According to DFT-PBEsol, Si3GeSn2 (Cm) (-0.75% uniaxial strain along [001]) has a volume of 25 Å³/atom.

According to DFT-PBE, NdLaO3 (P3m1, #156) (+0.5% biaxial strain parallel to (0001)) has a strain normal to the (0001) plane of -0.569 %.

According to LDA+SOC, rock-salt GeSe has a volume of 21 Å³/atom. In experiments on GeSe (Pnma), the volume is 22.91 Å³/atom (diffraction).

At the DFT-PBEsol level, ordered W0.5Mo0.5N (Pmm2, #25) (uniaxial strain ∥ [001]: -1.2%) shows a volume of 10 Å³/atom.

At the PET-OMat-S (machine-learned potential) level, Pt2Ni2SiGe3 (Pm) shows a formation energy of -0.4 eV/atom.

At the GFN1-xTB (tight binding) level, 2H-WSe2 (+1.2% biaxial strain parallel to (0001)) shows a lowest optical phonon at the zone centre (negative if imaginary) of 22.05 cm⁻¹.

At the GFN1-xTB (tight binding) level, MoW2NbS8 (P3m1, #156) (remark: without LO-TO splitting) shows a highest zone-center phonon frequency of 444 cm-1.

According to PBE+SOC, a 2D sheet of MoSSe (remark: doubtful) has an ionization energy of 5.9 eV.

According to DFT-PBEsol, ordered Mg0.5Zn0.5O (P3m1, #156) (uniaxial strain ∥ [11-20]: -1.5%) has a volume of 12 Å³/atom.

At the HSE06@PBE level, HgSiN2 (I-42d, #122) (at p = 2.5 GPa) shows a theoretical band gap of 1.7 eV.

According to rigid-ion Morse (force field), alpha-quartz SiO2 (P3221) has a volume of 13 Å³/atom. When SiO2 (P3221) is measured, the volume is 12.54 Å³/atom (diffraction).

At the r2SCAN+SOC level, Sn2GeSi (P-4m2) (at 6 GPa) shows a volume of 26 Å³/atom.

According to RPBE, FeBi2ScO6 (R3, #146) has a largest spin moment on one atom of 3.942 μB.

According to DFT-PBEsol, PtNi6 (C2/m) (spins ferromagnetic) has a density of states within about 0.4 eV of the Fermi level of 1.524 states/eV per atom, a spin polarisation near the Fermi level of -59.13 % and a largest spin moment on one atom of 0.663 μB.

According to DFT-PBEsol, ordered Cd0.5Hg0.5O (P4/mmm, #123) has a lattice constant a of 3.385 Å, a lattice constant c of 4.772 Å, a density of 10.48 g/cm³, a mean distance to the nearest neighbour of 2.386 Å, a shortest distance from Cd to its first shell of neighbours of 2.386 Å and a longest distance from Cd to its first shell of neighbours of 2.393 Å.

According to DFT (r2SCAN), In4PAs3 (Pmm2) has a bulk modulus of 61 GPa.